Computed values

## CuSbS in Pnma, no. 62
Boltzmann equation in r2SCAN results
ratio of coherence conductivity κ<sub>c</sub> to total lattice thermal conductivity κ<sub>L</sub> at 300 K (BTE with the r2SCAN functional): 1.94 %
⟨Γ/ω⟩ (phonon BTE, r2SCAN, 300 K): 2.63 %

## Ni9O10 in P-1
r2SCAN+U results
volume per atom: 9.4 Å^3/atom

## SnWO4 in P213
DD-RSH-CAM with spin-orbit coupling results
computed VBM–CBM gap: 5.58 eV
lab value: band gap = 2.6 eV (β, cubic)

## ScIn<sub>2</sub>S<sub>4</sub> in C2/m, no. 12
r2SCAN results
net magnetization: 0.00 μB per atom

## fluorite CdF<sub>2</sub>
r2SCAN results
shear modulus of elasticity: 35 GPa
elastic modulus: 94 GPa
lab value: shear modulus = 32.62 GPa (fluorite, 295 K, Hill average of single-crystal constants, ultrasonic pulse)

## Na<sub>3</sub>CuTe<sub>2</sub> in Pnma, no. 62
HSE06 results
computed VBM–CBM gap: 1.66 eV

## SiBrCl<sub>2</sub> in C2/m, no. 12
HSE06 results
net magnetization: 0.00 μB per atom

## HfTa3C4 in R-3m, spin-orbit: if heavy
the Boltzmann equation for a metal (on r2SCAN's electron-phonon coupling, with PBEsol's spin-orbit correction) results
resistivity due to phonon scattering at 300 K, calculated with the r2SCAN functional and any correction for spin-orbit interaction: 26.84 μΩ·cm
minimum over directions of the phonon-limited resistivity ρ at 300 K (r2SCAN, with SOC correction if any): 26.41 μΩ·cm
maximum-to-minimum directional resistivity ratio from r2SCAN with any spin-orbit coupling correction: 1.05
electronic mean free path ℓ at T = 300 K from r²SCAN, with any spin–orbit coupling correction included: 4.3 nm
electron mean free time in the Drude model at 300 K: 4.87 fs
300 K resistivity of 8-nm-wide square nanowires from r2SCAN, corrected for spin-orbit interaction where applicable: 39.9 μΩ·cm

## CoNbO<sub>4</sub> in C2/m, no. 12
r2SCAN results
density: 5.10 g cm⁻³
ΔE vs. competing phases: 38 meV per atom
cohesion energy: 5.95 eV atom⁻¹

## FeIn<sub>2</sub>S<sub>4</sub> in P-3m1, no. 164
r2SCAN+rVV10 results
remark: without scattering by spins
κ<sub>ph</sub>,a (300 K, r2SCAN BTE): 5.37 W/m·K
b-axis lattice thermal conductivity at 300 K from the Boltzmann transport equation with r2SCAN: 5.37 W/m·K
lattice thermal conductivity along [001] at 300 K obtained by solving the BTE with r2SCAN force constants: 0.85 W/m·K
average LTC at 300 K excluding isotope scattering, from r2SCAN Boltzmann transport calculations: 3.89 W/m·K
κ<sub>lat</sub> along the highest-conductivity axis (T = 300 K, r2SCAN+rVV10): 5.4 W/m·K
lab value: FeIn2S4 (Fd-3m): thermal conductivity = 3.6 W/(m K) (polycrystal, 98% dense, 300 K, PPMS thermal transport option and laser flash)

## SrNi<sub>2</sub>F<sub>6</sub> in P-31m, no. 162
r2SCAN+U results
computed VBM–CBM gap: 5.24 eV

## FeSi2 in Cmce
GLLB-SC results
computed GLLB-SC direct–fundamental gap difference: 0.06 eV

## AuAsS in Pca21, wavelength: 980, thickness: 1500, diameter: 20, bias: 2, gap: G0W0, bands: hse06
AMSET (on HSE06's bands) results
electron mobility (μ<sub>e</sub>) in the PD: 317.4 cm² V⁻¹ s⁻¹
μ<sub>h</sub> (photodiode): 107.1 cm² V⁻¹ s⁻¹

## AlZr4N3 in P63/mmc
r2SCAN results
spectral bandwidth of optical hyperbolicity: 0.00 eV
C*<sub>ab</sub>: 9
L* value: 85
CIE a*: -6
yellowness (b*): 7
lowest plasma energy E<sub>p</sub> over electric-field directions: 2.53 eV

## Y<sub>2</sub>Si<sub>3</sub> in Imm2, no. 44
G0W0@r2SCAN results
G0W0 quasiparticle lifetime of electrons 2 eV above the Fermi level: 7.5 fs
G0W0 electron inelastic scattering length at 2 eV: 4.0 nm
G0W0 electron inelastic scattering length at 5 eV: 0.8 nm
G0W0 hole lifetime at 2 eV: 6.0 fs
inelastic mean free path (IMFP) of 2 eV holes from G₀W₀: 2.4 nm

## pyrochlore Ca<sub>2</sub>Nb<sub>2</sub>O<sub>7</sub>
r2SCAN results
E<sub>form</sub>: -3.16 eV atom⁻¹
lab value: Ca2Nb2O7 (P21): formation enthalpy = -3346 kJ/mol, or -3.153 eV/atom (298.15 K)

## ThZrSb in I4/mmm, no. 139
r2SCAN+rVV10 results
net magnetization: 0.00 μB per atom

## CuGaSeS in I2<sub>1</sub>2<sub>1</sub>2<sub>1</sub>, no. 24
r2SCAN+rVV10 results
lattice contribution to the thermal conductivity at 300 K, maximized over direction (Boltzmann equation, r2SCAN functional): 8.03 W/m·K

## PbGe3Se4 in Pm
r2SCAN+rVV10 results
κ<sub>ph</sub>,a (300 K, r2SCAN BTE): 1.21 W/m·K
b-axis lattice thermal conductivity at 300 K from the Boltzmann transport equation with r2SCAN: 2.75 W/m·K
lattice thermal conductivity along [001] at 300 K obtained by solving the BTE with r2SCAN force constants: 0.66 W/m·K
phonon MFP at 50% of cumulative κ<sub>L</sub> at 300 K from the Boltzmann transport equation with r2SCAN: 12.4 nm
average LTC at 300 K excluding isotope scattering, from r2SCAN Boltzmann transport calculations: 1.56 W/m·K
four-phonon (4ph) share of scattering among the phonons responsible for heat transport at 300 K from the Peierls–Boltzmann equation in r2SCAN: 11.4 %

## Nd<sub>4</sub>ZnS<sub>3</sub> in I4/mmm, no. 139
r2SCAN results
minimum over directions of the phonon-limited resistivity ρ at 300 K (r2SCAN, with SOC correction if any): 32.72 μΩ·cm

## Sc4SnS2 in R-3m, spin-orbit: if heavy
Eliashberg theory (on r2SCAN's linear response, with PBEsol's spin-orbit correction) results
ξ<sub>0</sub> (clean limit, r2SCAN + any SOC correction): 551 nm
electron–phonon coupling constant times mean square phonon energy (r2SCAN, including any spin–orbit correction): 158 meV²

## Cu6ZnFe2Ge3S12 in I-4
r2SCAN results
density: 4.36 g cm⁻³
ΔE vs. competing phases: 3 meV per atom
cohesion energy: 3.88 eV atom⁻¹

## MnAsO<sub>4</sub> in P2<sub>1</sub>/c, no. 14
HSE06 results
computed VBM–CBM gap: 3.11 eV

## PbAs2O6 in P-31m
r2SCAN results
energy separation to the next conduction band at the CBM: 2.27 eV
minimum VB1–VB2 splitting over states near the VBM: 1.31 eV
lowest hole effective mass in any crystal direction: 0.39 m0
highest hole effective mass in any crystal direction: 0.97 m0
energy separation between the VBM and the opposite-spin valence band edge: 0.00 eV
VB1–VB2 splitting at the VBM: 1.52 eV

## defect chalcopyrite CdIn<sub>2</sub>Se<sub>4</sub>
full matrix elements in PBEsol, on HSE06's bands results
hole mobility calculated with full matrix elements: 52 cm² V⁻¹ s⁻¹

## Ba<sub>3</sub>GaN<sub>3</sub> in P6<sub>3</sub>/m, no. 176, temperature: 900, bands: hse06, doping: 19
Boltzmann transport with scattering in proportion to the density of states (r2SCAN's bands fitted to HSE06's, with spin-orbit coupling) results
thermopower at n = 10¹⁹ cm⁻³ and T = 900 K with a scattering rate proportional to the density of states: -239 uV/K
thermoelectric power for 10¹⁹ holes/cm³ at 900 K in the DOS scattering model: 509 uV/K

## Y<sub>3</sub>Si<sub>5</sub>ON<sub>9</sub> in Pbcm, no. 57
r2SCAN results
net magnetization: 0.00 μB per atom

## LuAsO<sub>4</sub> in I4<sub>1</sub>/amd, no. 141
Boltzmann equation in r2SCAN results
ratio of coherence conductivity κ<sub>c</sub> to total lattice thermal conductivity κ<sub>L</sub> at 300 K (BTE with the r2SCAN functional): 3.00 %
max-to-min anisotropy ratio of the phonon thermal conductivity at 300 K from r²SCAN BTE calculations: 1.27
lattice thermal conductivity along the least conductive direction at 300 K (r2SCAN): 9.76 W/m·K
⟨Γ/ω⟩ (phonon BTE, r2SCAN, 300 K): 1.40 %
lattice thermal conductivity (κ<sub>xx</sub> + κ<sub>yy</sub> + κ<sub>zz</sub>)/3 at 300 K (r2SCAN, BTE): 10.65 W/m·K

## CdZn<sub>2</sub>Te<sub>3</sub> in Cc, no. 9
Boltzmann equation in the hybrid HSE06 results
coherence (tunnelling) conductivity normalised to total κ<sub>L</sub> at 300 K (HSE06 + BTE): 1.78 %
ratio of maximum to minimum directional lattice thermal conductivity at 300 K from the Boltzmann transport equation with HSE06: 1.14
lattice thermal conductivity along the least conductive direction at 300 K (BTE, HSE06): 5.98 W/m·K
HSE06 mean relative line width of the phonon modes at 300 K from the Peierls-Boltzmann equation: 1.12 %
orientationally averaged κ<sub>ph</sub> at T = 300 K from the BTE with HSE06 force constants: 6.39 W/m·K
κ<sub>l</sub>,avg (HSE06, T = 300 K, grain size 20 nm): 1.44 W/m·K

## PdSi in P213
r2SCAN results
E<sub>form</sub>: -0.29 eV atom⁻¹
lab value: PdSi (Pnma): formation enthalpy = -57.7 kJ/mol (298 K)

## CdZnSeS in R3m, no. 160
Boltzmann equation in r2SCAN results
ratio of coherence conductivity κ<sub>c</sub> to total lattice thermal conductivity κ<sub>L</sub> at 300 K (BTE with the r2SCAN functional): 1.77 %
max-to-min anisotropy ratio of the phonon thermal conductivity at 300 K from r²SCAN BTE calculations: 1.07
lattice thermal conductivity along the least conductive direction at 300 K (BTE, r2SCAN): 5.41 W/m·K
⟨Γ/ω⟩ (phonon BTE, r2SCAN, 300 K): 3.23 %
lattice thermal conductivity (κ<sub>xx</sub> + κ<sub>yy</sub> + κ<sub>zz</sub>)/3 at 300 K in r2SCAN: 5.53 W/m·K

## La<sub>3</sub>As<sub>2</sub>O in Pnma, no. 62
r2SCAN+rVV10, with independent particles results
film extinction coefficient at 193 nm: 1.96
n<sub>film</sub>(193 nm): 1.94